Computed values

cubic Rh$_{3}$YC [Pm-3m]
functional: GGA-PBEsol
density: 9.716 g/cm³
mean distance to the nearest neighbour: 2.231 Å
lattice constant a: 4.121 Å
mean distance from the C site to its 6 nearest neighbours: 2.061 Å
observed: a = 4.126 Å (powder)

hexagonal WSi [P-6m2]
functional: AM05
volume: 14.6 Å³/atom

Ca3La [Pm-3m]
functional: PET-OMAD-S (machine-learned potential)
energy of mixing from Ca and La in the Fm-3m structure: 126.1 meV/atom

trigonal Y$_{2}$O$_{2}$S (yttrium oxide sulfide) [P-3m1], on the lattice of La2O2S
functional: HSE06@PBE
calculated smallest direct gap: 3.718 eV

MgO [Fm-3m]
functional: GGA-PBEsol
bulk modulus: 161 GPa
observed: bulk modulus = 160.3 GPa (isothermal)

tetragonal ScHfN$_{2}$ [P4/nmm], 2 + 2 superlattice
functional: GGA-PBEsol
volume: 11.2 Å³/atom

tetragonal TaRu$_{2}$Ti [P4/mmm]
functional: GGA-PBEsol
remark: without LO-TO splitting
top optical phonon: 249 cm-1

tetragonal Zn$_{3}$Hf [I4/mmm], on the lattice of HfAl3
functional: GGA-PBEsol
density of states within about 0.2 eV of the Fermi level: 0.892 states/eV per atom
mean Fermi velocity: 4.351 10⁵ m/s
Drude plasma energy (mean over directions): 5.973 eV
Drude plasma energy (in the basal plane): 5.872 eV
Drude plasma energy (along c): 6.171 eV
resistivity times mean free path, ρλ (mean over directions): 7.730 10⁻¹⁶ Ω m²